RbLaIn₂I₆ (R3)
functional: PET-MAD-S 1.6 (machine-learned potential)
volume per atom: 49.5 Å³/atom

YZn2Ga2 (Fmmm)
functional: GGA-PBEsol
volume per atom: 17.5 Å³/atom

Y₂Au₂Ga (Cmmm)
functional: r2SCAN+rVV10
volume per atom: 21.9 Å³/atom

RhBr₃ (rhodium tribromide) (C2/m)
functional: r2SCAN+D3(BJ)
volume per atom: 26.1 Å³/atom

Pb₄S₃Te (C2/m)
functional: r²SCAN
volume per atom: 28.5 Å³/atom

Ru₆Zn₂SiGe₃ (I4mm)
functional: MACE-MPA-0 (machine-learned potential)
volume per atom: 13.6 Å³/atom

SiC (silicon carbide) (P6̄m2), -3% uniaxial strain along [0001]
functional: rev-vdW-DF2
volume per atom: 13.4 Å³/atom
lab value: unstrained SiC (R3m): volume 10.33 Å³/atom (diffraction)

TiV2Ga3 (Cmmm), +1.2% uniaxial strain along [010]
functional: r2SCAN+SOC
volume per atom: 14.3 Å³/atom

Mg₂Cd₃S₃Se₂ (R3m), -1.5% biaxial strain in the (0001) plane
functional: OFR2
volume per atom: 24.7 Å³/atom

HfTaTi₂N₄ (Pmm2)
functional: OFR2
volume per atom: 10.2 Å³/atom

MgNi₂Cu₃ (P6/mmm)
functional: AM05
volume per atom: 12.9 Å³/atom

CsFeF₆ (R3̄m)
functional: r²SCAN
volume per atom: 17.3 Å³/atom

RuWO₄ (I4₁md)
functional: MACE-MPA-0 (machine-learned potential)
volume per atom: 11.4 Å³/atom

GeSi2 (I-4m2)
functional: LDA
volume per atom: 20.3 Å³/atom

Ir₂AgZn₄ (Cmmm)
functional: SevenNet-l3i5 (machine-learned potential)
volume per atom: 16.0 Å³/atom

Mg₃Zn₅O₈ (P3m1)
functional: r2SCAN+rVV10
volume per atom: 11.7 Å³/atom

LiAgZn₂ (Fm3̄m)
functional: PET-OMAD-S (machine-learned potential)
volume per atom: 14.4 Å³/atom

Sn₆SiGe₅ (Cm)
functional: GGA-PBEsol
remark: doubtful: it relaxed to a cell whose proportions differ from the given one's by over 8%
volume per atom: 28.2 Å³/atom

HfSiS₄ (I4₁/amd)
functional: PET-OMat-S (machine-learned potential)
volume per atom: 21.2 Å³/atom

ZrTe₂Se (P2₁/m)
functional: HSE06+D3(BJ)
volume per atom: 24.9 Å³/atom

Sr₂Au₃Si (R3̄m)
functional: HISS
volume per atom: 22.1 Å³/atom

WMoSn (I4/mmm), at 4.5 GPa
functional: HSE
volume per atom: 18.0 Å³/atom

HfTiZnIn (P4mm)
functional: PET-OMAD-S (machine-learned potential)
volume per atom: 17.9 Å³/atom

ScInN2 (I41/amd)
functional: PET-OMAD-S (machine-learned potential)
volume per atom: 11.9 Å³/atom